Measurements on AgI (P6mm) find a volume of 34.45 Å³/atom (diffraction).
Q: What does r2SCAN give for NaCl-type silver iodide?
A: The volume is 29 Å³/atom.